DFT results

CoO in No. 36 / GGA-PBE (remark: doubtful) / unit cell dimension b 5.369 Å
ordered W$_{0.5}$Mo$_{0.5}$O$_3$ in No. 4, +0.75% uniaxial strain along [100] / r2SCAN meta-GGA (remark: doubtful: the cells may differ in a second way, such as a distortion that only some of them made, so their differences needn't come from the stated change) / unit cell dimension b 7.577 Å / length of lattice vector c 7.345 Å / mean transverse strain ε$_{trans}$ -0.312 %
Cd$_3$Ni$_4$Si$_3$ in No. 6 / GGA-PBEsol / unit cell dimension b 3.885 Å / length of lattice vector c 6.817 Å / density 7.525 g/cm3 / avg. NN distance r$_{NN}$ 2.395 Å / β (conventional cell) 90.21 degrees
NbOI$_2$, 2D sheet / GGA-PBEsol / unit cell dimension b 7.465 Å / thickness between the outermost atoms 4.558 Å
Ag$_6$CuLiO$_4$ in No. 5, -1% biaxial strain in the (010) plane / GGA-PBE (remark: doubtful: the cells may differ in a second way, such as a distortion that only some of them made, so their differences needn't come from the stated change) / unit cell dimension b 9.970 Å / density 7.291 g/cm3 / avg. NN distance r$_{NN}$ 2.086 Å / shortest bond length from O to its first coordination sphere 2.002 Å / maximum distance from O to its first-shell neighbors 2.227 Å / strain perpendicular to the (010) plane 2.160 %
LiCH$_3$O$_3$ in No. 33, -1.5% biaxial strain in the (001) plane / PBE+D3(BJ) (remark: doubtful) / unit cell dimension b 6.301 Å; vs lab value: LiCH3O3 (Pna21): a = 9.986, b = 6.488, c = 4.852 Å (single crystal, 290 K, single-crystal X-ray diffraction, on the paper's own axes)
Cu$_3$InO$_2$ in No. 51 / r2SCAN meta-GGA / unit cell dimension b 5.776 Å / length of lattice vector c 4.550 Å / density 6.022 g/cm3 / avg. NN distance r$_{NN}$ 1.937 Å
BaSrTi2O6 in Pmm2, -0.5% biaxial strain in the (100) plane / GGA-PBEsol / unit cell dimension b 7.821 Å / length of lattice vector c 3.961 Å
TaNb$_2$VO$_8$ in No. 10 / GGA-PBE (remark: doubtful) / unit cell dimension b 2.997 Å / shortest bond length from Nb to its first coordination sphere 1.896 Å / maximum distance from Nb to its first-shell neighbors 2.223 Å
GeS, 2D sheet / GGA-PBE (remark: doubtful) / unit cell dimension b 4.456 Å
InPS$_2$Te$_2$ in No. 5, -3% biaxial strain in the (001) plane / PBE+D3(BJ) (remark: doubtful) / unit cell dimension b 9.238 Å
Te in No. 12 / GGA-PBE (remark: doubtful) / unit cell dimension b 4.458 Å / length of lattice vector c 5.728 Å / avg. NN distance r$_{NN}$ 3.124 Å
α-NaOH in No. 63 / GGA-PBE (remark: doubtful) / unit cell dimension b 11.56 Å; vs lab value: b = 11.378 Å (294 K, X-ray diffraction, on the paper's own axes)
PdP$_6$H$_{12}$O$_4$ in No. 12 / r2SCAN+rVV10 (remark: doubtful: two programs disagree under rev-vdW-DF2) / unit cell dimension b 7.810 Å
InAuO in Cmme / GGA-PBEsol (remark: doubtful) / unit cell dimension b 8.486 Å / length of lattice vector c 4.494 Å
FeCaOS in No. 63 / GGA-PBE (remark: doubtful) / unit cell dimension b 12.08 Å
AuGaI4 in C2/m, at 3 GPa / PBE+D3(BJ) / unit cell dimension b 3.978 Å / density 7.163 g/cm3 / mean bond length between the Ga site and its 6 nearest neighbours 2.804 Å
ScTeCl, 2D sheet / r2SCAN meta-GGA (remark: doubtful) / unit cell dimension b 6.208 Å / mean first-shell distance at the Sc site 2.264 Å
AlBNSb in No. 25, at 4.5 GPa / PBE+D3(BJ) (remark: doubtful: the cells may differ in a second way, such as a distortion that only some of them made, so their differences needn't come from the stated change) / unit cell dimension b 5.377 Å / length of lattice vector c 7.612 Å
NbTaO$_5$ in No. 6, at 12 GPa / DFT-LDA (remark: doubtful) / unit cell dimension b 3.556 Å / avg. NN distance r$_{NN}$ 1.875 Å
CuC$_2$N$_2$S$_2$, 2D sheet / DFT-LDA / unit cell dimension b 5.409 Å / avg. NN distance r$_{NN}$ 1.397 Å / thickness between the outermost atoms 3.256 Å
Se$_5$S in No. 1, +1% uniaxial strain along [001] / r2SCAN+D3(BJ) / unit cell dimension b 6.495 Å / length of lattice vector c 6.631 Å / density 4.402 g/cm3 / avg. NN distance r$_{NN}$ 2.303 Å / shortest bond length from S to its first coordination sphere 2.230 Å / maximum distance from S to its first-shell neighbors 2.234 Å
CuAgO$_2$ in No. 12, -1% biaxial strain in the (001) plane / GGA-PBE / unit cell dimension b 2.793 Å / length of lattice vector c 5.995 Å / density 6.526 g/cm3 / avg. NN distance r$_{NN}$ 1.934 Å / shortest bond length from O to its first coordination sphere 1.868 Å / maximum distance from O to its first-shell neighbors 1.868 Å; vs lab value: CuAgO2 (C2/m): a = 6.062, b = 2.802, c = 5.859 Å (powder X-ray diffraction, on the paper's own axes)
InAu7O4 in C2/m, +2% biaxial strain in the (100) plane / GGA-PBE / unit cell dimension b 6.738 Å / length of lattice vector c 10.16 Å / density 10.99 g/cm3 / strain perpendicular to the (100) plane -3.444 %